Simulation summary

Compound & Symmetry & System & Method & Remark & Result & experiment \\
\hline
antiperovskite La$_3$InO & - & - & r2SCAN & - & density of states within about 0.2 eV of the Fermi level 0.628 states/eV per atom; Drude plasma energy (mean over directions) 3.767 eV; resistivity times mean free path, ρλ (mean over directions) 18.69 10⁻¹⁶ Ω m² & - \\
InGa$_2$AlP$_4$ & P$\bar{4}$m2 & +1% biaxial strain in the (001) plane & revM06 & - & calculated smallest direct gap 3.310 eV & - \\
ZrV$_2$C & P6$_3$/mmc & - & r2SCAN+SOC & - & formation energy -0.3 eV per atom & - \\
LiNi2Au9 & P-3m1 & - & HSE06 & doubtful: the average over energy may be far from the value at the Fermi level itself, and can even change the other way & density of states within about 0.4 eV of the Fermi level 0.332 states/eV per atom & - \\
HfTiPd2W2 & Imm2 & +2.25% uniaxial strain along [010] & PET-OMat-S (machine-learned potential) & without LO-TO splitting & highest zone-center phonon frequency 273 cm⁻¹ & - \\
Mg2WO5 & Cmcm & - & r2SCAN0 & - & calculated band gap 4.9 eV & - \\
MgZrAg & P63/mmc & - & LDA & - & formation energy -0.1 eV per atom & - \\
CrB-type yttrium monosilicide & - & - & r2SCAN & - & lowest optical phonon at the zone centre (negative if imaginary) 152.4 cm⁻¹ & - \\
VGe$_2$ (vanadium digermanide) & I4/mmm & +3.6% shear strain between [001] and [110] & WC & - & density of states within about 0.2 eV of the Fermi level 0.439 states/eV per atom; mean Fermi velocity 4.736 10⁵ m/s & - \\
InAlB$_2$N$_4$ & Pm & -2.25% uniaxial strain along [001] & r2SCAN & - & longest distance from Al to its first shell of neighbours 1.949 Å; mean transverse strain 0.566 % & - \\
Na$_3$TaSe$_4$ & I$\bar{4}$2m & at 3 GPa & r2SCAN & - & calculated band gap 2.6 eV & - \\
CsCuSe & Cmcm & - & MACE-MPA-0+D3(BJ) (machine-learned potential) & - & volume 35 Å³ per atom & - \\
diyttrium carbide electride & R$\bar{3}$m & - & r2SCAN & - & volume 23 Å³ per atom & volume 22.71 Å³/atom (diffraction) \\
TiMoTe4 & P-6m2 & - & LDA & - & elastic constant C33 60.20 GPa; elastic constant C44 19.06 GPa; Poisson's ratio (Hill average) 0.279 & - \\
Hf$_2$Si (dihafnium silicide) & I4/mcm & +1.2% biaxial strain in the (001) plane & PET-OMAD-S (machine-learned potential) & - & volume 18 Å³ per atom & - \\
SbCoF$_6$ & R$\bar{3}$ & - & PBEsol & - & volume 15 Å³ per atom & - \\
InAlAsBi & P222$_1$ & - & PET-MAD-S 1.6 (machine-learned potential) & - & formation energy -0.2 eV per atom & - \\
Ni$_2$Ge (dinickel germanide) & P6$_3$/mmc & +2% biaxial strain in the (0001) plane, other dimensions held & HSE06 & - & calculated band gap 0.0 eV & - \\
Tl$_2$PdCl$_3$Br & Amm2 & - & PBEsol & - & transverse speed of sound in a polycrystal 1.223 km/s; elastic Debye temperature 130.3 K & - \\
MgVI4 & R-3m & - & LDA & - & formation energy -1.3 eV per atom & - \\
In2Sn & P63/mmc & - & r2SCAN & - & density 7.162 g/cm³; mean distance to the nearest neighbour 3.122 Å; mean distance from the Sn site to its 11 nearest neighbours 3.349 Å & - \\
Zr$_2$P$_2$TeSe & Imm2 & - & LDA & doubtful: it includes the strain energy of another functional's geometry & formation energy -1.1 eV per atom & - \\
Cu$_2$AlInSe$_4$ & I$\bar{4}$ & - & HSE06 & - & calculated smallest direct gap 1.479 eV & - \\
TiSi$_5$Mo$_2$Ru$_4$ & I4/mmm & - & r2SCAN+SOC & - & formation energy -0.5 eV per atom & - \\
Ga2Al3P3As2 & R3m & - & r2SCAN & - & formation energy -0.6 eV per atom & - \\
normal spinel magnesium aluminate & - & -4.5% uniaxial strain along [111] & PET-OMat-S (machine-learned potential) & - & energy relative to the unstrained cell 21.34 meV/atom; uniaxial stress, positive in tension -15.63 GPa & - \\
CoIr$_3$Sb$_4$Te$_4$ & R3 & - & PBEsol & - & volume 21 Å³ per atom & - \\
NbZrTa2Si2 & I4mm & - & TM & - & formation energy -0.7 eV per atom & - \\
Cr$_2$Mn & Cmcm & +1.6% biaxial strain in the (010) plane, other dimensions held & PBEsol+DMFT & - & largest lasting moment of a d shell in the paramagnet 0.542 μB; largest instantaneous moment of a d shell 2.066 μB; mass enhancement of the quasiparticles 1.443 & - \\
Pd$_3$Cu$_5$ & Cmmm & +2.4% uniaxial strain along [001], other dimensions held & HSEsol & - & density of states within about 0.2 eV of the Fermi level 0.250 states/eV per atom; energy relative to the unstrained cell 4.964 meV/atom; uniaxial stress, positive in tension 5.238 GPa & - \\
HgCd$_2$SSe$_2$ & P3m1 & - & r2SCAN & - & volume 22 Å³ per atom & - \\
ScTiW$_4$ & F$\bar{4}$3m & - & HSE06 & - & density of states within about 0.2 eV of the Fermi level 0.615 states/eV per atom & - \\